DFT results

hexagonal Bi₂FeY₆ (space group No. 189); DFT (PBEsol); volume: 26.9 Å³ per atom
VFeGaC (space group P63mc); r2SCAN+rVV10; volume: 11.3 Å³ per atom
NiAuCu3In (space group P-6m2); r2SCAN meta-GGA; volume: 14.1 Å³ per atom
monoclinic BiSc₃SeO₅ (space group No. 11); DFT (PBEsol); volume: 14.4 Å³ per atom
trigonal ZnCoCa₂O₂S₂ (space group No. 156); HSE06 hybrid DFT; volume: 17.4 Å³ per atom
tetragonal EuSe₂ (space group No. 129); r2SCAN meta-GGA; volume: 24.5 Å³ per atom
cubic AlCoMn₂ (space group No. 216); DFT (PBEsol) (remark: doubtful); volume: 11.2 Å³ per atom
tetragonal Li₂AgAsTe₄ (space group No. 121); SG4; volume: 29.0 Å³ per atom
orthorhombic CrTlO₂Cl₂ (space group No. 25), ferromagnetically ordered; SCAN+rVV10; volume: 18.2 Å³ per atom
wurtz-stannite GaCd₂AgS₄, biaxially strained by -3% in the (001) plane; DFT (PBEsol); volume: 22.1 Å³ per atom [expt.: unstrained GaCd2AgS4 (Pmn21): volume = 23.30 Å³/atom (293 K, diffraction)]
BaSr2Cd3O6 (space group C2); MACE-MPA-0 (machine-learned potential); volume: 19.1 Å³ per atom
orthorhombic TiAg₂BeTe₄ (space group No. 40); PET-MAD-S 1.6 (machine-learned potential); volume: 29.1 Å³ per atom